Q: What does r²SCAN give for GeBiSbTe4 in I-4m2?
A: The atomic volume is 33 Å3/atom.

Q: What does optB88-vdW give for CuSe in P42/mmc?
A: The atomic volume is 21 Å3/atom.
As measured, CuSe (P63/mmc) has a volume of 19.31 Å³/atom (diffraction).

Task: estimate the AM05 result for LiNa5S6 in Amm2.
Answer: atomic volume 22 Å3/atom

Task: estimate the AM05 result for PdAu in Pm-3m.
Answer: atomic volume 16 Å3/atom

Q: What does GGA-PBEsol give for CdSO4 (cadmium sulphate) in I-4?
A: The atomic volume is 18 Å3/atom.
Experiment gives CdSO4 (Pmn21) a volume of 12.12 Å³/atom (diffraction).

Task: estimate the PET-OMat-S (machine-learned potential) result for Fe6PtNi in P4/mmm (remark: doubtful: it relaxed to a cell whose proportions differ from the given one's by over 8%).
Answer: atomic volume 12 Å3/atom

Task: estimate the GGA-PBE result for LiSbO2 in Pmma (under biaxial strain of +3% in the (001) plane).
Answer: atomic volume 15 Å3/atom

Q: What does MACE-MPA-0+D3(BJ) (machine-learned potential) give for ordered WS0.5Se1.5 in P2/m?
A: The atomic volume is 20 Å3/atom.

Task: estimate the optB88-vdW result for ordered TlCl0.5I0.5 in Amm2.
Answer: atomic volume 37 Å3/atom

Task: estimate the r²SCAN result for zinc blende Sn0.5Ge0.5.
Answer: atomic volume 29 Å3/atom

Task: estimate the PBE+D3(BJ) result for NbReS2Se2 in P-6m2 (under biaxial strain of +1.5% in the (0001) plane).
Answer: atomic volume 20 Å3/atom

Task: estimate the vdW-DF-cx result for BaMgAsF in P4/nmm.
Answer: atomic volume 23 Å3/atom